Calculations on YbNi2Sn [Pm-3m] with DFT-r2SCAN (remark: doubtful) yield a volume of 16.8 Å³ per atom. As measured, YbNi2Sn (Fm-3m) has a volume of 16.04 Å³/atom (diffraction).
With r2SCAN+D3(BJ)-ATM, we obtain for ScIn4N5 [Cm] a volume of 15.3 Å³ per atom.
Calculations on S3Sn8Te5 [#8] with rev-vdW-DF2 yield a volume of 29.9 Å³ per atom.
With SevenNet-l3i5 (machine-learned potential), we obtain for InMo5V6 [#71] a volume of 15.0 Å³ per atom.
With DFT-PBEsol, we obtain for Cd2La4O4P3SbZn2 [#42] a volume of 19.2 Å³ per atom.
With DFT-HSE06, we obtain for Br2Sr2Te [#164] a volume of 38.3 Å³ per atom.
With DFT-PBEsol, we obtain for Ag2AuBiCa4 [#166] a volume of 25.0 Å³ per atom.
Calculations on Cu4Pt5W [#123] with PET-OMat-S (machine-learned potential) yield a volume of 14.2 Å³ per atom.
With MEAM (force field), we obtain for Co2FeNi [Pmm2] a volume of 11.3 Å³ per atom.
With DFT-r2SCAN, we obtain for BeNa2Se4Sn [#121] a volume of 26.4 Å³ per atom.
Calculations on URh2B2C [Fmmm] with DFT-PBEsol yield a volume of 11.9 Å³ per atom.
With DFT-PBEsol, we obtain for Ag4Al2Ga [#6] a volume of 16.4 Å³ per atom.
Calculations on AsCoSc2 [#38] with vdW-DF3-opt2 yield a volume of 17.1 Å³ per atom.
With HSE06+D3, we obtain for AgInP2Se6 [#163] a volume of 25.0 Å³ per atom. In the lab, AgInP2Se6 (P-31c) shows a volume of 24.26 Å³/atom (diffraction).
Calculations on NiTiZr2 [#99] with EAM (force field) (remark: doubtful: it relaxed to a cell whose proportions differ from the given one's by over 8%) yield a volume of 18.1 Å³ per atom.
With DFT-r2SCAN, we obtain for Cs4O4Rh [#12] a volume of 24.6 Å³ per atom.
With DFT-PBEsol, we obtain for Bi4Cs3H4Rb [#1] a volume of 34.2 Å³ per atom.
Calculations on CdNa2S4Si [#121] with DFT-HSE06 yield a volume of 21.0 Å³ per atom.
Calculations on MnP-type zirconium monotelluride with DFT-PBEsol yield a volume of 23.7 Å³ per atom. When it is measured, the volume is 24.20 Å³/atom (293 K, diffraction).
With DFT-PBEsol, we obtain for EuCuOSe [P4/nmm] a volume of 16.8 Å³ per atom.
Calculations on BaHfP2 [R-3m] with DFT-r2SCAN yield a volume of 24.5 Å³ per atom.
With SCAN, we obtain for ilmenite-type MgGeO3 [R-3] a volume of 9.7 Å³ per atom. In experiments on MgGeO3 (R-3), the volume is 9.67 Å³/atom (diffraction).
With DFT-PBEsol, we obtain for Co6Ga4SnGe3 [C2] (remark: doubtful: it relaxed to a cell whose proportions differ from the given one's by over 8%) a volume of 13.3 Å³ per atom.
Calculations on AlHfNTi2 [#63] with DFT-r2SCAN yield a volume of 14.8 Å³ per atom.